In experiments on Ti2O3 (corundum), the band gap is 0.1 eV (approximate, low-temperature semiconducting phase). Th2S3-type Ti2O3 was studied in DFT (PBE) (remark: doubtful: the gap is so narrow that the bands may be crossed or inverted), where its computed band gap equals 0.13 eV. In experiments on GeCrTe3 (R-3), the band gap is 0.6 eV (indirect, approximate). rhombohedral GeCrTe3 (R-3) was studied in rev-vdW-DF2, where its computed band gap equals 0.16 eV. Within DFT (PBE), a zinc-blende SnC(110) slab (F-43m) (d_slab = 10.8 Å, hydrogen termination) is found to have a computed band gap of 1.55 eV. Within SCAN, tetragonal WTiTe8 (P422) is found to have a computed band gap of 0.00 eV. Experiment gives bulk Lu2Si2O7 (C2/m) an optical gap of 7.15 eV (10 K, exciton peak in synchrotron VUV luminescence excitation). The (110) surface of Lu2Si2O7 (C2/m) (15.8 Å film) was studied in HSE06@PBE, where its computed band gap equals 5.95 eV. Within PW91, a trigonal SbTe(10-10) slab (P-3m1) (film thickness 12.4 Å) is found to have a computed band gap of 0.00 eV. Within DFT (PBEsol), a trigonal ordered Ga0.5Al0.5As(11-20) slab (P3m1) (film thickness 8.0 Å) is found to have a computed band gap of 1.40 eV. monoclinic Al2B4P5N (Cm) was studied in HSE06 hybrid DFT, where its computed band gap equals 1.69 eV. When bulk GaAgS2 (chalcopyrite, I-42d) is measured, the band gap is 2.7 eV (298 K). a chalcopyrite GaAgS2(110) slab (film thickness 6.1 Å) was studied in PBE0@PBE, where its computed band gap equals 3.67 eV. When bulk SiO2 (amorphous, fused silica) is measured, the band gap is 8.9 eV. Within PBE0@PBE, a tetragonal SiO2(110) slab (I-4) (film thickness 18.8 Å) is found to have a computed band gap of 6.42 eV. tetragonal TiZrLaKO6 (I-4) was studied in MS2, where its computed band gap equals 2.98 eV. The (010) surface of MgCd3O4 (Cm) (8.9 Å film) was studied in HSE06 hybrid DFT, where its computed band gap equals 2.22 eV.